r2SCAN meta-GGA predicts that the point defect Y_Ir[0] in Ir4YSr (F-43m, #216) (24-atom supercell, referenced to the pure elements) has a formation energy of 1.35 eV.
HSE06 hybrid DFT predicts that Rh substituting for Si in chalcopyrite CdSiAs2 (I-42d) (1 in 8) (remark: doubtful) has a calculated widest gap near the Fermi level of 0.348 eV, a net spin moment of the cell of 0.998 μB and a largest spin moment on one atom of 0.422 μB. Measurements on undoped CdSiAs2 (I-42d) find a band gap of 1.55 eV.
PBEsol+DMFT predicts that Bi substituting for Si in Mn3Fe2Si3 (P63/mcm) (16.7% Bi) has a largest lasting moment of a d shell in the paramagnet of 3.382 μB and a largest instantaneous moment of a d shell of 3.567 μB.
r2SCAN meta-GGA predicts that the (110) facet of AlIrRuTi (F-43m, #216) (thickness t = 8.5 Å) has a mean distance to the nearest neighbour of 2.562 Å, a distance between the film's outermost nuclei of 6.633 Å and a shortest distance between two atoms of 2.500 Å.